Compound & Symmetry & System & Functional & Remark & Mean atomic volume [Å³/atom] & experiment \\
\hline
FePdNiPt & P4/mmm & -1.2% biaxial strain in the (001) plane & EAM (force field) & - & 13.0 & - \\
NaLiS2 & P63/mmc & - & RPBE & - & 21.0 & - \\
tetragonal ZrOS & P4/nmm & - & PET-OMat-S (machine-learned potential) & - & 13.9 & ZrOS (P213): volume 15.40 Å³/atom (diffraction) \\
Sr2Pt5Cd5 & P-6m2 & - & PW91 & - & 21.4 & - \\
Cu2FeH6 & Fm-3m & - & MACE-MPA-0 (machine-learned potential) & - & 6.0 & - \\
LuYZrTa & Pmm2 & - & optB88-vdW & - & 24.2 & - \\
Ge2BiSbTe5 & P1 & - & PBE & - & 33.0 & - \\
TiSnS4 & P-6m2 & - & r2SCAN+D3(BJ) & - & 21.0 & - \\
Ga2AlAs3 & P3m1 & - & PBEsol & - & 22.7 & - \\
TaVS5 & Pmm2 & - & PBEsol & doubtful: it relaxed to a cell whose proportions differ from the given one's by over 8% & 25.9 & - \\
MgSc2O4 & I4/mmm & - & SevenNet-l3i5 (machine-learned potential) & - & 11.3 & - \\
HfSn2GeO8 & Cmm2 & - & PBE & - & 11.9 & - \\
GeTiSSe3 & P3m1 & at 3 GPa & rev-vdW-DF2 & - & 20.1 & - \\
BiNbTe4 & Imma & - & PET-OMAD-S (machine-learned potential) & - & 32.3 & - \\
K4SrSe2F2 & P4/mmm & +2.4% uniaxial strain along [001] & SevenNet-l3i5+D3(BJ) (machine-learned potential) & - & 39.3 & - \\
Ru & - & - & PBE & - & 13.8 & volume 13.57 Å³/atom (diffraction) \\